C22F14 (P21/c): theory against experiment

### Volume
| source | value | notes |
|---|---|---|
| HSE06+D3 | 11.24 Å³/atom | calculated |
| r2SCAN+rVV10 | 10.42 Å³/atom | calculated |
| r2SCAN+D3(BJ) | 10.7 Å³/atom | calculated |
| rVV10 | 10.8 Å³/atom | calculated |
| PET-MAD-S 1.6+D3(BJ) (machine-learned potential) | 10.93 Å³/atom | calculated |
| measured | 11.07 Å³/atom | 173 K, diffraction |